MACE-MPA-0 (machine-learned potential) gives NiFeO2 (C2/m, monoclinic) (remark: doubtful: it relaxed to a cell whose proportions differ from the given one's by over 8%) a volume of 10.2 Å³ per atom. HSE06 gives ordered Sn0.5Ge0.5 (P63mc, hexagonal) (uniaxial strain ε = +0.8% along [11-20]) (remark: doubtful: the step to a band edge, which was taken from another method's bands, may not hold here) a computed band gap of 0.00 eV. r²SCAN+D3(BJ) predicts that In4Ga4SSe7 (Pm) (-2.4% uniaxial strain along [010]) has a volume of 26.3 Å³ per atom. r2SCAN predicts that manganite (HMnO2) (shear strain of +0.75% between the [100] and [010] directions) (remark: doubtful: the k-points may have missed a band edge, or a crossing of bands) has a computed smallest direct gap of 1.419 eV. PBEsol gives ordered Mg0.25Zn0.75O (P3m1, trigonal) (uniaxial strain ε = +1% along [0001]) a computed band gap of 1.08 eV. Experiment gives Mg0.25Zn0.75O (alloy, P63mc) a band gap of 3.83 eV (film, optical absorption). AM05 predicts that PbGePBi (R3m, rhombohedral) has a density of states within about 0.2 eV of the Fermi level of 0.394 states/eV per atom and a mean Fermi velocity of 6.859 10⁵ m/s. PBEsol gives a free-standing 2D crystal of manganese diiodide (remark: not the ground state) a magnetic moment of 1.67 μB per atom. PBEsol predicts that CuK5Sb2 (R-3m, rhombohedral) has a lowest optical phonon at the zone centre (negative if imaginary) of 36.90 cm⁻¹. PW91 predicts that a sheet of VHfS2Se2 has a density of states within about 0.2 eV of the Fermi level of 0.464 states/eV per atom, a spin polarisation near the Fermi level of 70.99 % and a largest spin moment on one atom of 1.066 μB. r2SCAN predicts that Nb3W2Mo2 (Fmm2) (+2.25% biaxial strain in the (001) plane) has a longest distance from Nb to its first shell of neighbours of 3.312 Å and a strain normal to the (001) plane of -2.545 %. SevenNet-0 (machine-learned potential) predicts that Bi2AuAgK4 (C2/m, monoclinic) ((100) plane strained biaxially by -1%) has an energy relative to the unstrained cell of 0.506 meV/atom and a mean in-plane stress, positive in tension of -0.229 GPa. PBE predicts that GeSi2N4 (Imma) (remark: without LO-TO splitting) has a highest zone-center phonon of 882 cm⁻¹.